{"formula": "PdCo", "sg": "P6_3/mmc", "case": "(10-10)-oriented surface, 4.6 Å film", "xc": "DFT (PBEsol)", "electron work function [eV]": 5.1}
{"formula": "SnHfS2Se2", "sg": "Pm", "case": "two-dimensional crystal, 1 layer", "xc": "RPBE", "remark": "doubtful: it includes the strain energy of another functional's geometry", "E_f [eV atom⁻¹]": -0.8}
{"formula": "PdNiGe2", "sg": "Pmn21", "xc": "DFT (PBE)", "density of states within about 0.2 eV of the Fermi energy [states/eV per atom]": 0.272}
{"formula": "zircon-type ZrSiO4", "case": "(110)-oriented surface, 9.3 Å film", "xc": "HSE06@PBE", "ionization potential (IP) [eV]": 9.1}
{"formula": "Al2YLaO6", "sg": "R32", "case": "Hg_Al center, 1 in 8", "xc": "DFT (PBEsol)", "cell length a [Å]": 5.377, "unit cell dimension c [Å]": 13.16, "mean dopant-site bond length (CN = 6) [Å]": 2.190, "volume change per atom [%]": 5.042}
{"formula": "MoN", "sg": "P63/mmc", "measured": "MoN (hexagonal): density 9.18 g/cm³ (theoretical (full) density)", "xc": "DFT (PBE)", "cell length a [Å]": 2.859, "unit cell dimension c [Å]": 11.40, "mass per unit volume [g/cc]": 9.049, "average nearest-neighbor distance [Å]": 2.165, "shortest interatomic distance d_min [Å]": 2.149}
{"formula": "Sn2Zr2SeS7", "case": "two-dimensional crystal", "xc": "DFT-LDA", "ionization potential (IP) [eV]": 6.6}
{"formula": "SnZrSe4", "sg": "P2/m", "xc": "PBE+D3(BJ)", "cell length a [Å]": 5.972, "b lattice parameter [Å]": 3.773, "unit cell dimension c [Å]": 6.708, "mass per unit volume [g/cc]": 5.781, "average nearest-neighbor distance [Å]": 2.698, "angle β between the conventional lattice vectors a and c [°]": 92.19}
{"formula": "HfIr3", "case": "(111) film, about 9 Å thick, with V for the outermost Hf", "xc": "DFT-LDA", "electron work function [eV]": 5.4}
{"formula": "VMoS4", "sg": "P-3m1", "case": "Al_V center, 16.7% Al", "xc": "PBE+D3(BJ)", "density of states within about 0.4 eV of the Fermi energy [states/eV per atom]": 0.311, "DOS spin polarization near EF [%]": 4.34, "M_tot per cell [Bohr magnetons]": 3.418, "maximum site-projected spin moment [Bohr magnetons]": 0.714}
{"formula": "In4GaP5", "sg": "Imm2", "xc": "DFT (PBEsol)", "cell length a [Å]": 4.089, "b lattice parameter [Å]": 20.48, "unit cell dimension c [Å]": 5.792, "mass per unit volume [g/cc]": 4.682, "average nearest-neighbor distance [Å]": 2.470, "P–neighbour distance averaged over the 4 closest atoms [Å]": 2.509}
{"formula": "InTlF6", "sg": "R-3", "xc": "PBE0@PBE", "computed bandgap energy [eV]": 5.1}
{"formula": "BiAu3", "sg": "Pmmn", "xc": "PBE+D4", "density of states within about 0.2 eV of the Fermi energy [states/eV per atom]": 0.439}
{"formula": "Al4GaP3As2", "sg": "Imm2", "xc": "PET-MAD-S 1.6 (machine-learned potential)", "Debye temperature (elastic) [K]": 439.1}
{"formula": "Na3Cl2Br", "sg": "I4/mmm", "case": "(110) surface, 5.7 Å film", "xc": "DFT (PBEsol)", "ionization potential (IP) [eV]": 6.7}
{"formula": "3R-molybdenum diselenide", "measured": "MoSe2 (3-layer polytype, R3m): optical gap 1.4 eV (nanostructure, 2 layers, 4 K, photoluminescence)", "xc": "r2SCAN meta-GGA", "computed bandgap energy [eV]": 0.8}
{"formula": "delafossite CuRhO2", "sg": "R-3m", "case": "(11-20) surface, 9.2 Å film", "xc": "r2SCAN meta-GGA", "EA [eV]": 4.4}
{"formula": "cadmium stannate (Cd2SnO4)", "sg": "Pbam", "case": "(010)-oriented surface, 15.2 Å film", "xc": "optB88-vdW", "ionization potential (IP) [eV]": 6.1}
{"formula": "Pb6SeTe5", "sg": "P-3m1", "case": "(10-10) surface, 3.9 Å film", "xc": "r2SCAN meta-GGA", "surface energy γ [J/m²]": 0.4}
{"formula": "Al2VSc", "sg": "Pmmm", "case": "(110)-oriented surface, 4.6 Å film", "xc": "DFT (PBE)", "electron work function [eV]": 4.0}
{"formula": "WO2Br2", "sg": "Pmma", "case": "sheet, 1 layer", "xc": "HSE06@PBE", "computed bandgap energy [eV]": 1.9}
{"formula": "AgSe", "sg": "F-43m", "case": "Cd_Ag center, 1 in 16", "xc": "SevenNet-0 (machine-learned potential)", "energy of substitution [eV]": -1.6}
{"formula": "Y3LaO6", "sg": "Cm", "case": "(010)-oriented surface, 3.7 Å film", "xc": "DFT (PBEsol)", "ionization potential (IP) [eV]": 4.7}
{"formula": "palladium ditelluride (PdTe2)", "sg": "P-3m1", "case": "(11-20)-oriented surface, 10.1 Å film", "xc": "r2SCAN meta-GGA", "remark": "doubtful: it includes the strain energy of another functional's geometry", "surface energy γ [J/m²]": 0.6}
{"formula": "NbTaTl6Se8", "sg": "P-43m", "xc": "MACE-MPA-0 (machine-learned potential)", "polycrystalline shear wave velocity [km s⁻¹]": 1.006, "Debye temperature (elastic) [K]": 107.1}
{"formula": "Sc6FeSb2", "sg": "P-62m", "measured": "a = 7.587, c = 3.937 Å (diffraction)", "xc": "DFT (PBEsol)", "cell length a [Å]": 7.547, "unit cell dimension c [Å]": 3.839, "mass per unit volume [g/cc]": 4.991, "average nearest-neighbor distance [Å]": 2.795, "Sc–neighbour distance averaged over the 2 closest atoms [Å]": 2.789}
{"formula": "SnSiC2", "sg": "P6_3mc", "case": "neutral Si_i center, 32-atom cell, from the pure elements", "xc": "PBE+rVV10L", "remark": "doubtful: it includes the strain energy of another functional's geometry", "defect formation enthalpy ΔHf [eV]": 6.0}
{"formula": "Mo4Nb3", "sg": "C2/m", "case": "(100)-oriented surface, 10.1 Å film", "xc": "DFT (PBE)", "computed bandgap energy [eV]": 0.0}
{"formula": "AlGa4As5", "sg": "Imm2", "case": "(100)-oriented surface, 4.0 Å film", "xc": "DFT (PBEsol)", "surface energy γ [J/m²]": 0.6}
{"formula": "lead selenide (PbSe)", "sg": "I4/mmm", "case": "neutral Li_i center, under +1% of biaxial strain in the (001) plane, 32-atom cell, Se-rich", "xc": "DFT (PBEsol)", "defect formation enthalpy ΔHf [eV]": -0.7}
{"formula": "galena (PbS)", "sg": "Fm-3m", "case": "(001) surface, 12.0 Å film", "measured": "PbS (Fm-3m): ionisation energy 5 eV (photoemission threshold)", "xc": "DFT (PBEsol)", "ionization potential (IP) [eV]": 4.6}
{"formula": "SnGeO4", "sg": "C2", "xc": "DFT (PBE)", "E_f [eV atom⁻¹]": -1.4}